DFT-LDA run on montroydite (HgO) (space group Pnma), -2.4% biaxial strain in the (010) plane (remark: doubtful: it relaxed to a cell whose proportions differ from the given one's by over 8%) finished: volume per atom = 13.9 Å³ per atom; vs experiment: unstrained HgO (Pnma): volume = 16.07 Å³/atom (diffraction)
GGA-PBEsol run on NbPt3 (space group Pm-3m, #221) finished: density of states N(E) averaged over approximately EF ± 0.2 eV = 1.341 states/eV per atom, ⟨vF⟩ = 2.549 10⁵ m/s
GGA-PBEsol run on NaInSnF6 (space group P312) finished: volume per atom = 17.9 Å³ per atom
DFT-LDA run on Ta2W3Mo4 (space group P-3m1) finished: density of states N(E) averaged over approximately EF ± 0.2 eV = 0.446 states/eV per atom
HSE run on Ag2MnSeO6 (space group R3, #146), parallel magnetic moments finished: theoretical E_gap = 1.69 eV
HSE12s run on Sn6GeC5 (space group P3m1, #156) finished: theoretical E_gap = 0.00 eV
PBEsol+SOC run on Fe5Co2Sn (space group I4/mmm) finished: net magnetization = 1.99 μ_B/atom
HSE run on ZrHf3Si3Ge (space group Pm, #6) (remark: doubtful: it includes the strain energy of another functional's geometry) finished: E_form = -0.87 eV/atom
TASK run on PbZnS2O8 (space group P-3, #147), cell parameters taken from BaZnS2O8 (remark: doubtful) finished: hole eff. mass (directional harmonic avg.) = 2.270 m_e
optB86b-vdW run on SnGeSeTe (space group R3m, #160), ε_[0001] = +2%, uniaxial finished: theoretical E_gap = 0.16 eV
HSE run on La4InTe2S (space group I4/mmm, #139) (remark: doubtful: it includes the strain energy of another functional's geometry) finished: E_form = -1.60 eV/atom
r²SCAN run on PtPd2NiGe4 (space group Pm), +4.5% uniaxial strain along [001] finished: maximum distance from Ge to its first-shell neighbors = 2.860 angstrom, mean lateral strain ε_lat = -1.445 %
PET-OMat-S (machine-learned potential) run on ZnHg2S2Se (space group Cmc2_1, #36) finished: lowest zone-center optical phonon frequency (negative if imaginary) = 26.71 cm-1
HSE run on silver bifluoride (space group P6_3/mmc, #194), (0001) biaxial strain, ε = +1.6% finished: average electron effective mass = 0.60 m_e
r²SCAN+D3(BJ) run on Sn4Se5Te3 (space group P3m1), on the lattice of W4Se5Te3 finished: theoretical E_gap = 0.00 eV
GGA-PBEsol run on Mg4Pd6SnPb (space group C2/m) finished: volume per atom = 16.5 Å³ per atom
HSE run on Sr4Zr3O10 (space group I4/mmm, #139), uniaxially strained by +2% along [110], zero transverse strain finished: theoretical Eg^dir = 5.032 eV
GGA-PBEsol run on MnRuZnGa (space group F-43m, #216), parallel magnetic moments finished: net magnetization = 0.80 μ_B/atom
PET-OMat-S (machine-learned potential) run on TiAg4Cu5 (space group P3m1) finished: bulk elastic modulus = 110 GPa
PBEsol+DMFT run on Zr3Co2Ga3 (space group P-62m, #189) finished: long-time d-shell moment in the paramagnet (maximum over sites) = 0.126 Bohr magnetons, largest instantaneous d-shell magnetic moment = 1.429 Bohr magnetons, mass enhancement factor = 1.149
r²SCAN run on CaF2 (space group P42/mnm) finished: average electron effective mass = 0.61 m_e
r²SCAN run on Sr2ZrPbO6 (space group R3, #146) (remark: doubtful) finished: theoretical E_gap = 2.95 eV
HSE run on Cu2Cr3VS8 (space group R-3m, #166) finished: theoretical E_gap = 0.00 eV
r²SCAN run on KHg4Bi3 (space group P4/mmm, #123), (001) biaxial strain, ε = -3% (remark: doubtful) finished: density of states N(E) averaged over approximately EF ± 0.2 eV = 0.406 states/eV per atom
GGA-PBEsol run on EuNiGe3 (space group I4mm, #107) finished: volume per atom = 17.9 Å³ per atom
PBE0 run on CuSiAsS (space group R3m) finished: theoretical E_gap = 1.72 eV
r²SCAN run on In4Al3P4As3 (space group R3m) finished: density = 4.312 g/cc, mean distance to the closest neighbouring atom = 2.459 angstrom, unit-cell parameter a = 4.103 angstrom, c = 70.43 angstrom, mean distance between the arsenic site and the 4 closest atoms = 2.534 angstrom
PET-MAD-S 1.6 (machine-learned potential) run on La2SbSe (space group Fd-3m) finished: volume per atom = 31.7 Å³ per atom
HSE06+D3 run on C8H6O4S2W (space group P-1), at 1 GPa finished: unit-cell parameter a = 6.710 angstrom, unit cell dimension b = 7.350 angstrom, c = 12.00 angstrom, density = 2.614 g/cc, mean distance to the closest neighbouring atom = 1.240 angstrom, minimum first-shell distance around O = 1.145 angstrom; vs experiment: C8H6O4S2W (P-1): a = 6.878, b = 7.6, c = 12.318 Å (single crystal, 100 K, single-crystal X-ray diffraction, on the paper's own axes)
WC run on Ti8In (space group I4/mmm, #139) finished: density of states N(E) averaged over approximately EF ± 0.2 eV = 1.265 states/eV per atom
GGA-PBEsol run on Al6N5As (space group R3, #146), (0001) biaxial strain, ε = -1% finished: average electron effective mass = 0.24 m_e
PET-MAD-S 1.6 (machine-learned potential) run on ordered Ta0.5Nb0.5W (space group Fm-3m, #225) finished: lowest zone-center optical phonon frequency (negative if imaginary) = 130.2 cm-1